First-principles data

formula  symmetry  system  functional  remark  result  measured
Ni2Ge (11-20) surface  #194  7.9 Å thin film  MACE-MPA-0 (machine-learned potential)  -  specific surface energy 1.32 J m-2  -
Mn2CoCuSb2  #115  -  PBEsol  -  volume per atom 16.8 Å³/atom  -
Co3Cu2 (001) surface  #12  3.9 Å thin film  PBE  -  total magnetic moment per atom 1.02 Bohr magnetons per atom  -
InGa2N3 (100) surface  #36  5.0 Å thin film  PBEsol  -  mean nearest-neighbour distance 1.902 angstrom; film thickness measured between the outermost atomic centers 3.569 angstrom; min. internuclear distance 1.834 angstrom  -
Ag2CuAl2  -  (001)-oriented slab, ~9 Å thick ({110} of the parent tetragonal lattice), outermost Ag replaced by Au  PBE  -  workfunction 4.46 eV  -
Cs2PtClF5  #107  -  r²SCAN+SOC  -  formation energy per atom -2.25 eV per atom  -
NbVP2  #44  -  PBE  -  lattice parameter a 3.241 angstrom; lattice parameter b 3.284 angstrom; unit-cell edge length c 11.04 angstrom; ρ_calc 5.815 g cm⁻³; mean nearest-neighbour distance 2.446 angstrom; min. internuclear distance 2.408 angstrom  -
B1 YN  -  -  PBE  -  volume per atom 14.7 Å³/atom  volume 14.50 Å³/atom (diffraction)
fcc Ag  -  substitutional Cu (Cu(Ag)), sublattice concentration 1/27  r²SCAN+rVV10  -  substitution energy E_sub 0.43 eV  -
PbAs2O6 (11-20) surface  #162  7.5 Å thin film  PBE  -  mean nearest-neighbour distance 1.870 angstrom; film thickness measured between the outermost atomic centers 7.359 angstrom; min. internuclear distance 1.716 angstrom  -
HfSnO4  #13  -  PBE+rVV10L  -  calculated band gap 3.15 eV  -
Cu3Sn (0001) surface  #194  4.3 Å thin film  r²SCAN+D3(BJ)  doubtful: it includes the strain energy of another functional's geometry  specific surface energy 1.42 J m-2  -